We ran MACE-MPA-0+D3(BJ) (machine-learned potential) on BaTi$_{2}$SnO$_{6}$ (space group P4/mmm) and found that its bulk elastic modulus is 185 GPa.
When wurtzite GaN (space group P63mc) is calculated with PET-MAD-S 1.6 (machine-learned potential), the bulk elastic modulus is 189 GPa. In experiments on it, the bulk modulus is 187 GPa (wurtzite, bulk material, high-pressure X-ray diffraction).
We ran r2SCAN on cubic BAs (space group F-43m) and found that its bulk elastic modulus is 142 GPa. Experimentally, BAs (F-43m) has a bulk modulus of 148 GPa (zinc blende).
We ran PBE on InI (space group Pm-3m) and found that its bulk elastic modulus is 18 GPa.
When HfMo$_{3}$N$_{4}$ (space group C2/m) is calculated with MACE-MPA-0 (machine-learned potential), the bulk elastic modulus is 331 GPa.
We ran PBEsol on wurtzite AlN (space group P6$_{3}$mc) and found that its bulk elastic modulus is 202 GPa. Experiment gives it a bulk modulus of 202 GPa (wurtzite).
When Cd$_{2}$AsI (space group P3m1) is calculated with PBE, the bulk elastic modulus is 16 GPa.
We ran PET-OMAD-S (machine-learned potential) on LaSc$_{3}$N$_{4}$ (space group Cmmm) (keeping the YSc$_{3}$N$_{4}$ lattice) and found that its bulk elastic modulus is 222 GPa.
We ran PET-OMAD-S (machine-learned potential) on Hf2ZrTiSi4 (space group Pm) and found that its bulk elastic modulus is 143 GPa.
When alpha-PbO2-type SnO$_{2}$ is calculated with rigid-ion Morse (force field), the bulk elastic modulus is 208 GPa. Measurements on it find a bulk modulus of 199 GPa (powder, X-ray diffraction in a diamond anvil cell).
When Mg$_{3}$CdSnSiO$_{8}$ (space group R3m) is calculated with MACE-MPA-0 (machine-learned potential), the bulk elastic modulus is 150 GPa.
We ran MACE-MPA-0 (machine-learned potential) on BiRuFe2O6 (space group R3) and found that its bulk elastic modulus is 110 GPa.
We ran LDA on ScGaN$_{2}$ (space group P4/mmm) and found that its bulk elastic modulus is 224 GPa.
When rock-salt RbCl (space group Fm-3m) is calculated with r2SCAN+D3(BJ), the bulk elastic modulus is 19 GPa. In experiments on RbCl (Fm-3m), the bulk modulus is 15.6 GPa (NaCl structure, 298 K, adiabatic).
We ran r2SCAN on NbAs (space group I4$_{1}$md) (keeping the NbP lattice) and found that its bulk elastic modulus is 255 GPa. In experiments on NbAs (tetragonal, I41md), the bulk modulus is 179.6 GPa (powder, 300 K, high-pressure XRD).
When Ag$_{2}$HgSiTe$_{4}$ (space group I-42m) is calculated with MACE-MPA-0+D3(BJ) (machine-learned potential), the bulk elastic modulus is 42 GPa.